Calculated properties

crystal & symmetry & system & experiment & method & remark & result \\
\hline
orthorhombic K5MnF9 & Pmc21, orthorhombic & - & - & PBE+U & - & maximum spin magnetic moment on a single atom 2.990 Bohr magnetons \\
cubic manganese selenide & Fm-3m, cubic & - & - & r2SCAN meta-GGA & not the ground state & maximum spin magnetic moment on a single atom 4.515 Bohr magnetons \\
monoclinic V5O12 & C2, monoclinic & using the Nb5O12 cell parameters & - & r2SCAN meta-GGA & - & maximum spin magnetic moment on a single atom 0.606 Bohr magnetons \\
hexagonal Hf9Re4Fe & P63/mmc, hexagonal & - & - & DFT (PBE) & - & maximum spin magnetic moment on a single atom 0.000 Bohr magnetons \\
monoclinic manganese phosphorus trisulfide & C2/m, monoclinic & - & ordered moment = 4.43 μB (monoclinic layered, antiferromagnetic, for Mn, neutron powder diffraction) & TASK & - & maximum spin magnetic moment on a single atom 4.418 Bohr magnetons \\
rhombohedral Gd2Ni14Sn3 & R3m, rhombohedral & - & - & PBE+U & - & maximum spin magnetic moment on a single atom 6.910 Bohr magnetons \\
FeBrCl & - & isolated sheet, using the CuBrCl cell parameters & - & HSE06 hybrid DFT & - & maximum spin magnetic moment on a single atom 3.562 Bohr magnetons \\
spinel cadmium chromium sulfide & - & spin-polarized, FM & CdCr2S4 (normal cubic spinel, Fd-3m): ordered moment = 3 μB (single crystal, for Cr, 2 K, SQUID magnetometry) & PBE+U & - & maximum spin magnetic moment on a single atom 2.962 Bohr magnetons \\
orthorhombic CrGaS2I2 & Pmm2, orthorhombic & - & - & DFT-LDA & - & maximum spin magnetic moment on a single atom 2.653 Bohr magnetons \\
VSe2 & - & sheet & - & HSE06 hybrid DFT & - & maximum spin magnetic moment on a single atom 1.299 Bohr magnetons \\
orthorhombic CuFeSeTe & Pmm2, orthorhombic & (001) biaxial strain, ε = -1.6% & - & rev-vdW-DF2 & - & maximum spin magnetic moment on a single atom 2.782 Bohr magnetons; elastic strain energy 2.651 meV/atom; mean biaxial stress (tension positive) -1.112 GPa \\
FeF3 & Pm-3m & - & FeF3 (pyrochlore, Fd-3m): ordered moment = 3.32 μB (for Fe, neutron diffraction) & PBE+U & - & maximum spin magnetic moment on a single atom 4.487 Bohr magnetons \\
hexagonal EuCo6Sn6 & P6/mmm, hexagonal & - & - & PBE+U & - & maximum spin magnetic moment on a single atom 6.710 Bohr magnetons \\
CoZnTe2 & P-4m2 & +3% biaxial strain in the (001) plane, other dimensions held & - & B3LYP & - & maximum spin magnetic moment on a single atom 2.326 Bohr magnetons \\
LiVAs2O7 & P21 & - & - & r2SCAN meta-GGA & - & maximum spin magnetic moment on a single atom 1.840 Bohr magnetons \\
rhombohedral CrMnO3 & R3, rhombohedral & - & - & DFT (PBE) & doubtful & maximum spin magnetic moment on a single atom 4.053 Bohr magnetons \\